HISS run on Ta3Nb5Pt2 [Amm2] finished: electronic density of states near the Fermi level (within about 0.2 eV) = 0.785 states/eV per atom
HSE run on MgCd3Se4 [Cm] (remark: doubtful: it includes the strain energy of another functional's geometry) finished: formation energy referenced to the P63mc phases of CdSe and MgSe = 2.381 meV per atom
r²SCAN+D3(BJ)-ATM run on VAgAl2 [P4/mmm] finished: V/N = 15.0 Å³ per atom
HSE06+D3 run on selenium [C2221] finished: V/N = 31.5 Å³ per atom [measured: Se (P21/c): volume = 30.13 Å³/atom (diffraction)]
HISS run on germanium(IV) sulfide [P3121], ε_biax = -0.75% in the (0001) plane finished: theoretical lowest direct bandgap = 3.611 eV, ΔE vs. the undeformed cell = 0.574 meV per atom, mean biaxial stress (tension positive) = -0.538 GPa
r²SCAN run on SnSi2Ge3 [Cm], -1% biaxial strain in the (001) plane finished: V/N = 23.2 Å³ per atom
WC run on TiSi5Mo2Ru4 [I4/mmm] (remark: doubtful: it includes the strain energy of another functional's geometry) finished: formation energy referenced to the P4/mmm phases of Ti3MoRu2 and Si3MoRu2 = -71.65 meV per atom
GGA-PBEsol run on Ba5SrZn2 [I4/mmm] finished: ΔEf = -0.07 eV per atom
r²SCAN run on CdZnSSe [P3m1], ε_biax = -1.6% in the (0001) plane finished: ΔE vs. the undeformed cell = 4.283 meV per atom, mean biaxial stress (tension positive) = -1.816 GPa
GGA-PBEsol run on MgCd2ZnO4 [R3m] finished: ΔEf = -1.49 eV per atom
rVV10 run on InGaSTe [P-3m1], -1.5% (0001) biaxial strain, out-of-plane dimension fixed finished: theoretical band gap Eg = 0.00 eV
MACE-MPA-0 (machine-learned potential) run on MgInAlO4 [R3m], uniaxial [0001] strain of +2% finished: V/N = 11.6 Å³ per atom
GGA-PBEsol run on Sc2Si2S7 [C2/m] finished: theoretical band gap Eg = 1.13 eV
PET-OMat-S+D3(BJ) (machine-learned potential) run on Ac2SH4 [R-3m] finished: V/N = 15.4 Å³ per atom
r²SCAN run on TaNb3As2P2 [Cm], ε_biax = -2.4% in the (001) plane finished: unit-cell edge length a = 11.79 angstrom, b = 3.306 angstrom, unit-cell edge length c = 6.936 angstrom, density ρ = 8.571 g/cc, average nearest-neighbour interatomic distance = 2.530 angstrom, shortest Nb–X distance (X in the first shell) = 2.501 angstrom
GGA-PBEsol run on SnPtTe4 [P2/m] (remark: without LO-TO splitting) finished: maximum zone-center phonon frequency (no LO-TO splitting) = 172 cm⁻¹
SevenNet-0 (machine-learned potential) run on YRhPtZn [F-43m] finished: V/N = 17.6 Å³ per atom
r²SCAN run on wurtzite boron nitride, ε_biax = +1% in the (11-20) plane finished: lowest ω_opt(Γ) (< 0 if imaginary) = 482.7 cm⁻¹, directionally averaged lattice thermal conductivity κL at 300 K = 586.1 W m⁻¹ K⁻¹, κ_lat ⊥ c at 300 K = 602.1 W m⁻¹ K⁻¹, κL along the c axis at 300 K = 554.0 W m⁻¹ K⁻¹, Tr(κL)/3 at 300 K with zero isotopic mass variance = 1160 W m⁻¹ K⁻¹ [measured: unstrained BN (h-BN, P63/mmc): thermal conductivity = 602 W/(m K) (in the basal plane, 298 K, trilayer, uncertainty 247); unstrained BN (hexagonal (α-BN), P63/mmc): thermal conductivity = 2.9 W/(m K) (along c); unstrained BN (zinc blende, F-43m): thermal conductivity = 7.4 W/(cm K) (300 K, highest experimentally achieved)]
HSE run on Ta2VCN2 [Ama2] finished: theoretical band gap Eg = 0.00 eV
rVV10 run on bismuth selenobromide [P21/m], shear strain of +1.12% between the [010] and [100] directions (remark: without LO-TO splitting) finished: maximum zone-center phonon frequency (no LO-TO splitting) = 171 cm⁻¹ [measured: BiSeBr (Pnma): highest zone-centre phonon = 180 cm⁻¹ (film, Raman)]
r²SCAN+D3(BJ) run on Sb4S4I3Cl [Cm] finished: lowest ω_opt(Γ) (< 0 if imaginary) = 18.15 cm⁻¹
GGA-PBEsol run on CaFePtSi2 [I-4m2] finished: compression modulus = 134 GPa
GGA-PBEsol run on BaCa2PAs [P4mm] finished: V/N = 35.0 Å³ per atom
vdW-DF3-opt2 run on AsSI [C2/m] finished: ΔEf = -0.38 eV per atom